monoclinic ordered Zr0.25Ti0.75Si in P2_1/m, monoclinic
functional: r²SCAN
volume per atom: 15.5 Å³/atom

TaVMoO8 in Cm, -1.5% biaxial strain in the (010) plane
functional: GGA-PBEsol
volume per atom: 13.0 Å³/atom

orthorhombic Cs2SnCdBr3Cl3 in Pmmm, orthorhombic
functional: GGA-PBEsol
volume per atom: 33.3 Å³/atom

tetragonal LaYPt4Ga4 in P4mm, tetragonal, biaxially strained by -1% in the (001) plane
functional: PET-OMat-S (machine-learned potential)
volume per atom: 19.2 Å³/atom

ilmenite-type zinc metastannate
functional: MACE-MPA-0 (machine-learned potential)
volume per atom: 11.9 Å³/atom

NbWMoSi6 in Fmm2
functional: GGA-PBEsol
volume per atom: 13.7 Å³/atom

orthorhombic Na2VWO6 in Pnn2, orthorhombic
functional: PBE+U
volume per atom: 12.3 Å³/atom

Ge in Ia-3, -3% biaxial strain in the (111) plane
functional: GGA-PBE
volume per atom: 21.3 Å³/atom
observed: unstrained Ge (Fd-3m): volume = 22.63 Å³/atom (diffraction)

perovskite potassium zinc fluoride in Pm-3m, cubic
functional: MACE-MPA-0 (machine-learned potential)
volume per atom: 14.2 Å³/atom
observed: volume = 13.29 Å³/atom (diffraction)

Ni5Ga3 in Cmmm
functional: MACE-MPA-0 (machine-learned potential)
volume per atom: 11.9 Å³/atom
observed: volume = 11.92 Å³/atom (diffraction)

monoclinic Hf3Nb3CN5 in P2/m, monoclinic
functional: GGA-PBE
volume per atom: 11.5 Å³/atom

Hg2STe in R3m
functional: Stillinger-Weber (force field)
volume per atom: 29.0 Å³/atom